DFT results

Ca$_{2}$HfPbO$_{6}$ (P2$_{1}$/c), (010) facet, slab thickness = 5.8 Å by GGA-PBEsol => electron affinity 3.96 eV
Ti$_{2}$RuCoSi$_{2}$ (Pmn2$_{1}$) by HSEsol => D(E) averaged from about 0.4 eV below to about 0.4 eV above E$_{F}$ 0.442 states/eV per atom
Ti$_{6}$Zn$_{5}$CoN$_{2}$ (Cm), near pair by vdW-DF3-opt2 => D(E) averaged from about 0.4 eV below to about 0.4 eV above E$_{F}$ 0.741 states/eV per atom
NbMoSe$_{2}$Te$_{2}$ (P$\bar{6}$m2) by rev-vdW-DF2 => D(E) averaged from about 0.4 eV below to about 0.4 eV above E$_{F}$ 0.622 states/eV per atom
Ta3Nb3W4Mo4 (Cmmm) by HISS (remark: doubtful: it includes the strain energy of another functional's geometry) => energy of mixing ΔE$_{mix}$ (reference states: Ta$_{3}$W$_{2}$Mo$_{2}$ and Nb$_{3}$W$_{2}$Mo$_{2}$, both in space group Fmmm) 0.083 meV atom⁻¹
Rb$_{2}$ZrCl$_{4}$Br$_{2}$ (I4/m) by evGW@r²SCAN => computed widest DOS gap near the Fermi level E$_{F}$ 6.713 eV, computed highest occupied to lowest unoccupied eigenvalue gap 6.713 eV; vs experiment: Rb2ZrCl4Br2 (alloy, Fm-3m): optical gap 3.78 eV (optical band gap)
CsCl-type NpAs (Pm-3m), (110) surface, 14.6 Å film by r2SCAN meta-GGA (remark: doubtful: it includes the strain energy of another functional's geometry) => γ$_{surf}$ 0.64 J m-2
Hf2Se3Te (Pm), Cl substituting for Se (site 2 of 3), 1 in 12 by HSE06+D3(BJ) => computed widest DOS gap near the Fermi level E$_{F}$ 0.510 eV, computed highest occupied to lowest unoccupied eigenvalue gap 0.000 eV
WMoTe$_{4}$ (Cmm2), 2D sheet, number of layers: 1 by r²SCAN+rVV10 => nearest-neighbor distance averaged over all atoms 2.720 Å, geometric thickness (center to center of the outermost atoms) 3.595 Å, a 3.539 Å, b 6.132 Å
WMo$_{2}$Al (Fm$\bar{3}$m), neutral missing Al atom, periodic cell with 32 atoms by r2SCAN meta-GGA => D(E) averaged from about 0.4 eV below to about 0.4 eV above E$_{F}$ 0.776 states/eV per atom
MgHg$_{2}$Se$_{3}$ (Imm2), (100) facet, slab thickness = 6.5 Å by r2SCAN meta-GGA => γ$_{surf}$ 0.32 J m-2
KLaGeSe$_{4}$ (P2$_{1}$), neutral missing Se atom (site 2 of 4), 28-atom supercell, referenced to the pure elements by PET-MAD-S 1.6+D3(BJ) (machine-learned potential) => E$_{f}$ 1.63 eV